crystal & space group & case & theory & remark & result & experiment \\
\hline
CoAl (cobalt aluminide) & Pm$\bar{3}$m, #221 & on the lattice of RhAl & DFT (PBE) & - & density of states within about 0.2 eV of the Fermi level 0.594 states/eV per atom; mean Fermi velocity 2.679 10⁵ m/s; largest spin moment on one atom 0.084 μB & - \\
Sn$_{3}$Ge$_{2}$SiN$_{8}$ & Pm, #6 & +2% biaxial strain in the (001) plane, other dimensions held & DFT (r2SCAN) & - & mean in-plane stress, positive in tension 6.832 GPa & - \\
CdSnSb$_{2}$ & R3m, #160 & +1.5% uniaxial strain along [1-100] & DFT (PBEsol) & - & volume 34.5 Å³ per atom & - \\
ordered CGe$_{0.5}$Si$_{0.5}$ & C2/m, #12 & - & DFT (PBE) & - & density of states within about 0.2 eV of the Fermi level 0.243 states/eV per atom & - \\
Hf$_{3}$S$_{5}$Se & - & freestanding sheet & rev-vdW-DF2 & - & ionization potential 6.46 eV & - \\
BaYMn$_{2}$O$_{5}$ & P4/nmm, #129 & - & DFT (r2SCAN) & - & largest spin moment on one atom 4.210 μB & ordered moment = 3.91 μB (for Mn, powder neutron diffraction) \\
Al$_{4}$P$_{2}$AsSb & Pmm2, #25 & - & DFT (PBEsol) & - & theoretical band gap 0.43 eV & - \\
VSiC2 & P3m1 & spins alternating (0001) planes & DFT (PBE) & - & net moment 0.00 μB per atom & - \\
TiAgCoAl & P4mm, #99 & - & DFT (PBE) & - & net moment 0.18 μB per atom & - \\
L21 MnNi$_{2}$Sb & - & - & DFT (r2SCAN) & - & theoretical band gap 0.00 eV & - \\
C54 TiGe2 & Fddd & +4.5% shear strain between [001] and [010] & PET-OMAD-S (machine-learned potential) & - & energy relative to the unstrained cell 6.364 meV/atom; shear stress 2.966 GPa & - \\
HfSnSSe$_{3}$ & - & freestanding sheet & DFT (PBEsol) & - & work function 5.83 eV & - \\
hcp copper & - & - & EAM (force field) & - & volume 12.0 Å³ per atom & Cu (Fm-3m): volume = 11.81 Å³/atom (diffraction) \\
CaPbP & P$\bar{6}$m2, #187 & - & DFT (PBEsol) & - & volume 26.3 Å³ per atom & - \\
ordered In$_{0.25}$Al$_{0.75}$Sb & P$\bar{4}$m2, #115 & - & PET-MAD-S 1.6 (machine-learned potential) & - & bulk modulus 49 GPa & - \\
LaPbAlTiO6 & P42/mmc & -1% biaxial strain in the (001) plane & DFT (PBEsol) & doubtful & mean electron mass 1.30 electron masses & - \\
AlBNAs & Pmm2, #25 & on the lattice of GaBNAs & revTPSS & - & density of states within about 0.2 eV of the Fermi level 0.297 states/eV per atom; mean Fermi velocity 5.962 10⁵ m/s & - \\
In$_{4}$GaSb$_{3}$P$_{2}$ & Imm2, #44 & - & SCAN & doubtful: it includes the strain energy of another functional's geometry & energy of formation -0.21 eV per atom & - \\
NiCu & P$\bar{6}$m2, #187 & - & DFT (PBEsol) & - & volume 10.8 Å³ per atom & - \\
ZnIn$_{2}$Se$_{4}$ (zinc indium selenide) & Aem2, #39 & - & DFT (PBEsol) & - & mean electron mass 0.09 electron masses & - \\
ordered CdS$_{0.6}$Se$_{0.4}$ & R3m, #160 & - & PET-OMat-S (machine-learned potential) & - & volume 27.6 Å³ per atom & - \\
Al2NP & R3m & - & vdW-DF-cx & without LO-TO splitting & top optical phonon 631 cm⁻¹ & - \\
MgYLuO$_{4}$ & I4mm, #107 & - & DFT (PBEsol) & - & theoretical smallest direct gap 3.300 eV & - \\
NbSSe & R3m, #160 & +1.6% biaxial strain in the (0001) plane, other dimensions held & GFN1-xTB (tight binding) & - & density of states within about 0.2 eV of the Fermi level 1.492 states/eV per atom; mean Fermi velocity 1.086 10⁵ m/s; energy relative to the unstrained cell 3.761 meV/atom; mean in-plane stress, positive in tension 1.989 GPa & - \\
Fe4Pt3Pd & Cmmm & +1% biaxial strain in the (010) plane & DFT (PBE) & - & volume 14.1 Å³ per atom & - \\
Co$_{2}$Cu$_{3}$ & R$\bar{3}$m, #166 & - & EAM (force field) & - & volume 11.6 Å³ per atom & - \\
BaAlSiH & P3m1, #156 & - & DFT (PBEsol) & - & theoretical band gap 0.60 eV & - \\
In3Te2S & P-3m1 & -0.75% biaxial strain in the (0001) plane & WC & - & density of states within about 0.2 eV of the Fermi level 0.420 states/eV per atom & - \\
ordered Si$_{0.5}$Ge$_{0.5}$ & Pmma, #51 & -1.2% biaxial strain in the (100) plane & GFN1-xTB (tight binding) & - & energy relative to the unstrained cell 3.128 meV/atom; mean in-plane stress, positive in tension -1.782 GPa & - \\
Ti4WC5 & R-3m & +2% uniaxial strain along [0001] & DFT (PBE) & - & density of states within about 0.2 eV of the Fermi level 0.222 states/eV per atom & - \\
Ca$_{2}$CoGa$_{3}$ & Fmmm, #69 & - & DFT (PBE) & - & volume 20.9 Å³ per atom & - \\
CrFe$_{3}$O$_{6}$ & R3, #146 & - & rSCAN & - & net moment 0.20 μB per atom & - \\